{"formula": "cubic AlLaBr6", "sg": "Fm-3m", "xc": "EV93", "mean electron effective mass [electron masses]": 0.77}
{"formula": "rhombohedral NbKO3", "xc": "DFT (PBEsol)", "mean lattice thermal conductivity at 300 K [W/(m K)]": 8.221, "lattice thermal conductivity across the c axis at 300 K [W/(m K)]": 8.452, "lattice thermal conductivity along the c axis at 300 K [W/(m K)]": 7.760, "mean lattice thermal conductivity at 300 K with a single isotope of each element [W/(m K)]": 8.268, "measured": "NbKO3 (orthorhombic, Amm2): thermal conductivity 4 W/(m K)"}
{"formula": "orthorhombic MgCs2I3Cl", "sg": "Immm", "xc": "hybrid DFT (HSE06)", "calculated band gap [eV]": 4.14}
{"formula": "tetragonal Pt2PdFe", "sg": "P4/mmm", "case": "ε_[110] = +1.5%, uniaxial", "xc": "hybrid DFT (HSE06)", "remark": "doubtful", "spin polarisation near the Fermi level [%]": -36.77}
{"formula": "rhombohedral Pb4S2SeTe", "sg": "R3m", "xc": "DFT (LDA)", "remark": "doubtful: the gap is so narrow that the bands may be inverted", "hole mass (harmonic mean over directions) [m_e]": 0.099}
{"formula": "GaTa2C MAX phase", "xc": "MACE-MPA-0 (machine-learned potential)", "formation energy [eV per atom]": -0.55}
{"formula": "rhombohedral Zr2NaAsTe2", "sg": "R-3m", "xc": "DFT (PBEsol)", "volume [Å³ per atom]": 24.5}
{"formula": "orthorhombic Al2MgO4", "sg": "Imma", "xc": "PET-OMAD-S+D3(BJ) (machine-learned potential)", "volume [Å³ per atom]": 9.2, "measured": "Al2MgO4 (Fd-3m): volume 9.87 Å³/atom (diffraction)"}
{"formula": "rhombohedral Zn3HgCdS5", "sg": "R3m", "xc": "PET-OMAD-S (machine-learned potential)", "remark": "without LO-TO splitting", "highest zone-center phonon frequency [cm⁻¹]": 340}
{"formula": "B20 AlPt", "sg": "P213", "case": "sheared by +0.75% between the [110] and [001] axes", "xc": "EAM (force field)", "lowest optical phonon at the zone centre (negative if imaginary) [cm⁻¹]": 46.62}
{"formula": "ZrPtSi2", "sg": "R-3m", "xc": "DFT (LDA)", "volume [Å³ per atom]": 15.9}
{"formula": "SrOs2O6", "sg": "P-31m", "case": "+1.5% biaxial strain in the (0001) plane, other dimensions held", "xc": "DFT (r2SCAN)", "mean distance to the nearest neighbour [Å]": 2.026, "shortest distance from Os to its first shell of neighbours [Å]": 1.957, "longest distance from Os to its first shell of neighbours [Å]": 1.957}